| Compound | Symmetry | Case | Functional | Cell volume per atom [Å³/atom] | lab value |
|---|---|---|---|---|---|
| antiperovskite AlLa₃C | - | -1.5% biaxial strain in the (001) plane | PBE+D3(BJ) | 27.1 | - |
| ordered Ga₀.₂₅Al₀.₇₅Sb₀.₅As₀.₅ | R3m, #160 | - | rSCAN | 26.1 | - |
| antifluorite Li₂Se | - | - | DFT-PBEsol | 17.5 | volume = 18.05 Å³/atom (diffraction) |
| Ni-Al compound NiAl₃ | R-3m, #166 | - | PET-OMat-S (machine-learned potential) | 14.5 | - |
| zinc-blende GaSb | F-43m | - | DFT (LDA) | 27.8 | - |
| Ge₅Si₉ | R3m, #160 | +1% biaxial strain in the (10-10) plane | Tersoff (force field) | 21.2 | - |
| tungsten molybdenum carbide WMo₆C₇ | Cm, #8 | - | PET-OMat-S (machine-learned potential) | 10.4 | - |
| GaTi₆BSb | P-6, #174 | at 12 GPa | DFT-r2SCAN | 14.8 | - |
| In₂PN | P3m1, #156 | - | DFT-PBEsol | 20.1 | - |
| ordered Si₀.₅Ge₂.₅P₄ | Pm, #6 | - | PET-MAD-S 1.6 (machine-learned potential) | 22.9 | - |
| ordered Cd₀.₅Zn₀.₅Se | P-4m2, #115 | +1% biaxial strain in the (001) plane | MACE-MPA-0 (machine-learned potential) | 27.0 | - |
| L10 PtZn | P4/mmm | at 9 GPa | DFT-PBE | 14.0 | PtZn (P4/mmm) at ambient pressure: volume = 14.40 Å³/atom (diffraction) |